Compound  Symmetry  Case  Functional  Remark  Result  experiment
TiNbMo6  Amm2  -  HSE  -  density of states within about 0.4 eV of the Fermi energy 0.534 states/eV per atom  -
Mo2S2SeTe  C2/m  sheet, 1 layer  rVV10  -  me* 0.59 m_e  -
Na19Li12Mg  Fm-3m, no. 225  -  GGA-PBEsol  -  lattice constant a 15.61 Å  -
FrLuS2  R-3m  -  PET-MAD-S 1.6+D3(BJ) (machine-learned potential)  -  polycrystalline shear modulus in the Voigt-Reuss-Hill approximation 26.09 GPa; Hill-averaged Young's modulus 65.81 GPa; Poisson's ratio νH in the Hill approximation 0.261; longitudinal acoustic velocity (polycrystalline average) 3.446 km/s; shear sound speed (polycrystalline) 1.959 km/s; elastic-constant Debye temperature TD 213.0 K  -
In3N2P  P1, no. 1  O incorporated on the N sublattice (site 3 of 4), 1 in 8  r²SCAN  -  substitutional energy -2.39 eV  -
NbCuSe2  P63mc, no. 186  neutral interstitial H, 32-atom cell, from the pure elements  HSE  doubtful: it includes the strain energy of another functional's geometry  E_form 0.98 eV  -
Mg2VI6  C2/m, no. 12  -  r2SCAN+D3(BJ)  -  volume 33.7 Å³/atom  -
K3BP2  C2/c  (110) surface, 6.2 Å film  HISS  doubtful: it includes the strain energy of another functional's geometry  specific surface energy 0.25 J m-2  -
Zr2GaSb3  P-4m2  Pb substituting for Ga, 1 in 4  rVV10  -  substitutional energy 1.10 eV  -
Mg2Nb2O7  C2/m, no. 12  -  GGA-PBEsol  -  me* 1.88 m_e  -
Hf3VC4  Pm-3m, no. 221  Zr incorporated on the Hf sublattice, 1 in 12  r²SCAN  -  density of states within about 0.4 eV of the Fermi energy 0.333 states/eV per atom  -
La3SnO  R-3m, no. 166  Cl incorporated on the O sublattice, 1 in 7  GGA-PBEsol  -  substitutional energy 3.65 eV  -
SrTe  P63/mmc, no. 194  -  HSE  -  theoretical E_gap 2.63 eV  SrTe (Fm-3m): smallest direct gap = 3.6 eV (optical spectroscopy)
double perovskite La2CoPtO6  -  -  HISS  -  theoretical widest DOS gap near the Fermi level EF 4.630 eV; theoretical E_gap (HOMO-LUMO) 4.630 eV; largest atomic spin magnetic moment 2.691 μB  ordered moment = 2.8 μB (monoclinic double perovskite, for Co, 12 K, neutron powder diffraction)
La6NO5 (0 1 0) surface  C2/m, no. 12  10.9 Å film  r²SCAN  -  density of states within about 0.2 eV of the Fermi energy 0.634 states/eV per atom  -
NaBiF6  R-3  neutral Na vacancy, 32-atom cell  r²SCAN  -  M_tot per cell 1 μB; largest atomic spin magnetic moment 0.116 μB  -